Formula & Symmetry & System & Theory & V/N [Å³ per atom] & measured \\
\hline
InBiSe (indium bismuth selenide) & P3m1 & - & DFT (PBEsol) & 27 & - \\
MgZn$_5$O$_6$ (magnesium zinc oxide) & R3 & - & SevenNet-0 (machine-learned potential) & 12 & - \\
Ge$_3$Sn & P2$_1$/m & - & DFT (PBEsol) & 26 & - \\
In$_4$PAs$_3$ & Cm & - & PET-MAD-S 1.6 (machine-learned potential) & 28 & - \\
Zn2SSe & P3m1 & +2.4% biaxial strain in the (0001) plane & Stillinger-Weber (force field) & 22 & - \\
brucite-type H$_2$NiO$_2$ & - & -0.75% isotropic strain within the (0001) plane & vdW-DF-C09 & 7 & unstrained H2NiO2 (P-3m1): volume 7.80 Å³/atom (293 K, diffraction) \\
MgNaHCl$_2$ & P2/m & - & SevenNet-0+D3(BJ) (machine-learned potential) & 17 & - \\
CaHfAg$_2$Sn$_4$ intermetallic & P4/mmm & -1.5% uniaxial deformation along [110] & DFT (PBEsol) & 22 & - \\
SrZn$_2$ intermetallic & P6/mmm & under 3 GPa & PET-OMat-S (machine-learned potential) & 24 & SrZn2 (Imma) at ambient pressure: volume 24.28 Å³/atom (diffraction) \\
YCd intermetallic & Pm-3m & - & optB88-vdW & 26 & volume 25.72 Å³/atom (diffraction) \\
InGa5As6 & P3m1 & -2% uniaxial strain along [0001] & DFT (r2SCAN) & 23 & - \\
AlIn$_6$P$_2$As$_5$ & Cm & - & DFT (r2SCAN) & 27 & - \\
AgCuCl$_2$ (silver copper chloride) & R-3m & - & DFT (PBEsol) & 18 & - \\
PbGeO$_2$ & P4/nmm & - & rev-vdW-DF2 & 18 & - \\
Na$_6$SbBi & P-6m2 & +0.5% uniaxial deformation along [1-100] & DFT (PBE) & 31 & - \\
Hf$_4$Ni$_7$Ge$_6$ (hafnium nickel germanide) & Im-3m & +3% isotropic strain within the (001) plane & DFT (r2SCAN) & 15 & - \\